First-principles data

We ran r²SCAN+rVV10 on La3CuSiS7 [P6_3, #173] and found that its D_calc is 4.54 g/cm3, its energy relative to the most stable decomposition products is -54 meV per atom and its cohesive energy (E_coh) is 5.52 eV atom⁻¹.

We ran vdW-DF3-opt2 on PbS [Cmcm, #63] and found that its atomic volume is 26 A^3/atom. In the lab, PbS (Fm-3m) shows a volume of 25.91 Å³/atom (150 K, diffraction).

We ran DFT (r2SCAN) on a (1 0 0) slab of Pb8Zr4Ti3GeO24 [I4mm, #107] and found that its specific surface energy is 0.8 J m⁻².

We ran DFT (r2SCAN) on a (10-12) slab of Zr5Sn3 [P6_3/mcm, #193] and found that its work function is 4.0 eV.

When a (1 1 1) slab of SrRhSi2 [P2_1/m, #11] is calculated with DFT (r2SCAN), the specific surface energy is 1.0 J m⁻².

When In12RuV3O28 [Imm2, #44] is calculated with DFT (r2SCAN), the net magnetization is 0.0 μB per atom.

When Mg2ZnS3 [Cmc2_1, #36] is calculated with r²SCAN+rVV10, the D_calc is 2.71 g/cm3, the energy relative to the most stable decomposition products is 44 meV per atom and the cohesive energy (E_coh) is 3.84 eV atom⁻¹.

When F(i) in Nb3B2 [P4/mbm, #127] is calculated with DFT (r2SCAN), the F binding energy (one added atom) is -0.47 eV, the ΔV_rel(F_i) is 9.1 Å³ and the net cell magnetic moment change ΔM for one added F atom is 0.00 μ_B.

When IrS2 [P-3m1] is calculated with DFT (r2SCAN), the net magnetization is 0.0 μB per atom.

When V4Ge2C [Pbam, #55] is calculated with DFT (r2SCAN), the enthalpy of formation is -0.5 eV atom⁻¹.

When ZnSb2Te4 [R-3m] is calculated with r²SCAN+rVV10, the net magnetization is 0.0 μB per atom.

When Nb4MoSe10 [R3m, #160] is calculated with DFT (r2SCAN), the elongation ratio of the Wulff shape is 1 and the largest {hkl} Wulff area fraction is 89 %.

We ran DFT (r2SCAN) on tuite (Ca3(PO4)2) (non-spin-polarized) and found that its atomic volume is 11 A^3/atom. As measured, Ca3(PO4)2 (R-3m) has a volume of 11.42 Å³/atom (diffraction).

We ran r²SCAN+rVV10 on Rb2CrS3 [C2/c, #15] (remark: the magnetic order is undecided) and found that its net magnetization is 0.3 μB per atom.

When K2CuNbSe4 [Fddd, #70] is calculated with r²SCANh, the atomic volume is 30 A^3/atom.

When Sc7Ir2S2 [Imm2, #44] is calculated with DFT (r2SCAN), the net magnetization is 0.0 μB per atom.

When TmCuMo2O8 [P2/c, #13] is calculated with an optimally tuned hybrid (PBE-based) (remark: 4f levels left out), the theoretical energy difference ΔE_g between the smallest direct and fundamental band gaps using the optimally tuned (OT) hybrid is 0.25 eV, the tuned short-range exact-exchange admixture is 21.1 % and the quadratic spread of the Wannier function used to tune the functional is 4.01 Å².

We ran hybrid DFT (HSE06) on Tb2SnSe4 [P2/m, #10] (remark: 4f levels left out) and found that its theoretical E_g (direct) is 1.79 eV and its theoretical band gap including spin-orbit coupling is 1.44 eV.

When Tl2Te3 [C2/c, #15] is calculated with DFT (r2SCAN), the bulk modulus B_0 is 22 GPa.

When cubic perovskite SrNbO3 is calculated with DFT (r2SCAN), the theoretical electronic band gap is 0.0 eV.

When Ca2Sb2O5 [P2_1/m, #11] is calculated with hybrid DFT (HSE06), the theoretical E_g (direct) is 3.08 eV, the theoretical band gap including spin-orbit coupling is 2.85 eV, the D_calc is 4.33 g/cm3 and the energy relative to the most stable decomposition products is -29 meV per atom.

When La2(HPO3)3 [Pnma, #62] is calculated with DFT (r2SCAN), the STH level depth is 2.84 eV and the STH binding energy is 1.151 eV.

When Ag3BiTe3 [R-3, #148] is calculated with r²SCAN+rVV10, the atomic volume is 28 A^3/atom.

When Ba2Sr2As2O [I4/mmm, #139] is calculated with r²SCAN+rVV10, the D_calc is 4.99 g/cm3, the energy relative to the most stable decomposition products is -62 meV per atom and the cohesive energy (E_coh) is 4.39 eV atom⁻¹.

When Lu2FeAl3 [R-3m, #166] is calculated with DFT (r2SCAN), the atomic volume is 18 A^3/atom.

When a (0001) slab of InGaO2 [R-3m, #166] is calculated with r²SCAN+rVV10 (remark: may be polar), the specific surface energy is 1.9 J m⁻².

We ran r²SCAN+rVV10 on Ge2P2S6 [Pc, #7] and found that its net magnetization is 0.0 μB per atom.

We ran DFT (r2SCAN) on YMn4Si2 [Cmmm, #65] and found that its bulk modulus B_0 is 96 GPa.

We ran the study of doping limits (r²SCAN, against HSE06's band edges) on Nd3AgSiS7 [P6_3, #173] and found that its n-type pinning energy below the CBM is 0.91 eV.

We ran r²SCAN+rVV10 on neutral V(Ag) in chalcopyrite AgInTe2 (in the silver-rich limit) and found that its formation energy is 0.4 eV.

We ran derived from HSE06, and from the study of doping limits (r²SCAN+rVV10, against HSE06's band edges) on cadmoselite (CdSe) and found that its energy difference between the n-type and p-type doping limits is 2.66 eV.

When RbLuSe2 [R-3m] is calculated with DD-RSH-CAM with spin-orbit coupling, the theoretical electronic band gap is 3.2 eV.